When Zr3ON (Imm2) is calculated with the learned potential PET-MAD, at its own relaxed structure and not DFT's, the volume V after geometry optimisation with a machine-learned force field is 14.62 Å^3/atom, the formation energy ΔE_f with structures relaxed and evaluated by a machine-learned interatomic potential is -1.926 eV/atom and the MLIP energy above competing phases (MLIP-relaxed structures) is 95 meV atom⁻¹.

We ran the learned potential PET-MAD, at its own relaxed structure and not DFT's on ZrBeB4 (Cmmm) and found that its volume V after geometry optimisation with a machine-learned force field is 8.49 Å^3/atom, its formation energy ΔE_f with structures relaxed and evaluated by a machine-learned interatomic potential is -0.530 eV/atom and its MLIP energy above competing phases (MLIP-relaxed structures) is 46 meV atom⁻¹.

We ran the learned potential PET-MAD, at its own relaxed structure and not DFT's on BaPtAs (P-6m2) and found that its volume V after geometry optimisation with a machine-learned force field is 25.97 Å^3/atom, its formation energy ΔE_f with structures relaxed and evaluated by a machine-learned interatomic potential is -1.147 eV/atom and its MLIP energy above competing phases (MLIP-relaxed structures) is 28 meV atom⁻¹.

We ran the learned potential PET-OMATPES, at its own relaxed structure and not DFT's on HfNiIr5Zn (P4/mmm) and found that its volume V after geometry optimisation with a machine-learned force field is 14.22 Å^3/atom, its formation energy ΔE_f with structures relaxed and evaluated by a machine-learned interatomic potential is -0.449 eV/atom and its MLIP energy above competing phases (MLIP-relaxed structures) is 66 meV atom⁻¹.

We ran the learned potential PET-MAD, at its own relaxed structure and not DFT's on Pd5HgAl4 (R-3m) and found that its volume V after geometry optimisation with a machine-learned force field is 15.01 Å^3/atom, its formation energy ΔE_f with structures relaxed and evaluated by a machine-learned interatomic potential is -0.745 eV/atom and its MLIP energy above competing phases (MLIP-relaxed structures) is 64 meV atom⁻¹.

When La3YS (Pm-3m) is calculated with the learned potential PET-MAD, at its own relaxed structure and not DFT's, the volume V after geometry optimisation with a machine-learned force field is 35.50 Å^3/atom, the formation energy ΔE_f with structures relaxed and evaluated by a machine-learned interatomic potential is -0.819 eV/atom and the MLIP energy above competing phases (MLIP-relaxed structures) is 169 meV atom⁻¹.

We ran the learned potential PET-MAD, at its own relaxed structure and not DFT's on ZrSe3 (P2_1/m) and found that its volume V after geometry optimisation with a machine-learned force field is 28.21 Å^3/atom, its formation energy ΔE_f with structures relaxed and evaluated by a machine-learned interatomic potential is -1.176 eV/atom and its MLIP energy above competing phases (MLIP-relaxed structures) is 68 meV atom⁻¹. Experimentally, it has a volume of 23.89 Å³/atom (diffraction).

When Ti2Mo (I4/mmm) is calculated with the learned potential PET-MAD, at its own relaxed structure and not DFT's, the volume V after geometry optimisation with a machine-learned force field is 16.62 Å^3/atom, the formation energy ΔE_f with structures relaxed and evaluated by a machine-learned interatomic potential is -0.098 eV/atom and the MLIP energy above competing phases (MLIP-relaxed structures) is 37 meV atom⁻¹.

When TaReP (P-62m) is calculated with the learned potential PET-MAD, at its own relaxed structure and not DFT's, the volume V after geometry optimisation with a machine-learned force field is 14.50 Å^3/atom, the formation energy ΔE_f with structures relaxed and evaluated by a machine-learned interatomic potential is -0.528 eV/atom and the MLIP energy above competing phases (MLIP-relaxed structures) is 149 meV atom⁻¹.

When Ir3InB (Pm-3m) is calculated with the learned potential PET-MAD, at its own relaxed structure and not DFT's, the volume V after geometry optimisation with a machine-learned force field is 14.16 Å^3/atom, the formation energy ΔE_f with structures relaxed and evaluated by a machine-learned interatomic potential is -0.172 eV/atom and the MLIP energy above competing phases (MLIP-relaxed structures) is 81 meV atom⁻¹.

We ran the learned potential PET-MAD, at its own relaxed structure and not DFT's on Ca4Ru6ZnGe6 (Im-3m) and found that its volume V after geometry optimisation with a machine-learned force field is 17.90 Å^3/atom, its formation energy ΔE_f with structures relaxed and evaluated by a machine-learned interatomic potential is -0.317 eV/atom and its MLIP energy above competing phases (MLIP-relaxed structures) is 232 meV atom⁻¹.

When RuBP (C2/m) is calculated with the learned potential PET-MAD, at its own relaxed structure and not DFT's, the volume V after geometry optimisation with a machine-learned force field is 12.87 Å^3/atom, the formation energy ΔE_f with structures relaxed and evaluated by a machine-learned interatomic potential is -0.167 eV/atom and the MLIP energy above competing phases (MLIP-relaxed structures) is 363 meV atom⁻¹.

We ran the learned potential PET-MAD, at its own relaxed structure and not DFT's on ScTaSn (I4/mmm) and found that its volume V after geometry optimisation with a machine-learned force field is 21.64 Å^3/atom, its formation energy ΔE_f with structures relaxed and evaluated by a machine-learned interatomic potential is -0.445 eV/atom and its MLIP energy above competing phases (MLIP-relaxed structures) is 30 meV atom⁻¹.

We ran the learned potential PET-MAD, at its own relaxed structure and not DFT's on TeIBr (I-4) and found that its volume V after geometry optimisation with a machine-learned force field is 44.49 Å^3/atom, its formation energy ΔE_f with structures relaxed and evaluated by a machine-learned interatomic potential is -0.194 eV/atom and its MLIP energy above competing phases (MLIP-relaxed structures) is 50 meV atom⁻¹.

We ran the learned potential PET-MAD, at its own relaxed structure and not DFT's on HfSbTe (Immm) and found that its volume V after geometry optimisation with a machine-learned force field is 25.54 Å^3/atom, its formation energy ΔE_f with structures relaxed and evaluated by a machine-learned interatomic potential is -0.731 eV/atom and its MLIP energy above competing phases (MLIP-relaxed structures) is 3 meV atom⁻¹.

When SrAuPb3 (I4mm) is calculated with the learned potential PET-MAD, at its own relaxed structure and not DFT's, the volume V after geometry optimisation with a machine-learned force field is 31.73 Å^3/atom, the formation energy ΔE_f with structures relaxed and evaluated by a machine-learned interatomic potential is -0.346 eV/atom and the MLIP energy above competing phases (MLIP-relaxed structures) is 71 meV atom⁻¹.